DFT results

LaCo2Se2 (space group I4/mmm) was studied in r²SCAN, where its highest magnetic moment on any atom equals 1.24 μ_B, its Js equals 0.00 T, its spin polarization ratio at the Fermi energy (absolute value) equals 0.0 % and its energy of the lowest non-ferromagnetic order relative to the ferromagnetic state equals -19 meV per magnetic atom.
Li2WTcO6 (space group Pc) was studied in r2SCAN+U, where its highest magnetic moment on any atom equals 1.49 μ_B, its Js equals 0.00 T and its energy of the lowest non-ferromagnetic order relative to the ferromagnetic state equals -161.5 meV per magnetic atom.
Within r²SCAN, Na2IrO4 (space group P-1) is found to have a highest magnetic moment on any atom of 0.92 μ_B, a Js of 0.00 T and an energy of the lowest non-ferromagnetic order relative to the ferromagnetic state of -135 meV per magnetic atom.
Sc2ReIr (space group Fm-3m) was studied in r²SCAN, where its highest magnetic moment on any atom equals 0.20 μ_B, its Js equals 0.05 T, its spin polarization ratio at the Fermi energy (absolute value) equals 7 % and its energy of the lowest non-ferromagnetic order relative to the ferromagnetic state equals 3 meV per magnetic atom.
Na2NiCoO4 (space group P2/m) was studied in r²SCAN (remark: the magnetic order is undecided), where its highest magnetic moment on any atom equals 0.95 μ_B, its Js equals 0.15 T, its spin polarization ratio at the Fermi energy (absolute value) equals 100 % and its energy of the lowest non-ferromagnetic order relative to the ferromagnetic state equals 1 meV per magnetic atom.
Rb7CuF9 (space group P4/mmm) was studied in r²SCAN (remark: the magnetic order is undecided), where its highest magnetic moment on any atom equals 0.77 μ_B, its Js equals 0.03 T, its spin polarization ratio at the Fermi energy (absolute value) equals 100 % and its energy of the lowest non-ferromagnetic order relative to the ferromagnetic state equals 0.0 meV per magnetic atom.
When Gd3Ni2 (C2/m) is measured, the net moment is 4.2 μB/atom (at 5 K, by magnetisation, on a polycrystal). Within GGA-PBE, Gd3Ni2 (space group Cmcm) is found to have a highest magnetic moment on any atom of 6.98 μ_B, a Js of 0.00 T, a spin polarization ratio at the Fermi energy (absolute value) of 0.0 % and an energy of the lowest non-ferromagnetic order relative to the ferromagnetic state of -10 meV per magnetic atom.
Within GGA-PBEsol, Li4YbAs2 (space group R-3m) (remark: the magnetic order is undecided) is found to have a highest magnetic moment on any atom of 0.09 μ_B, a Js of 0.01 T, a spin polarization ratio at the Fermi energy (absolute value) of 58 % and an energy of the lowest non-ferromagnetic order relative to the ferromagnetic state of 0.0 meV per magnetic atom.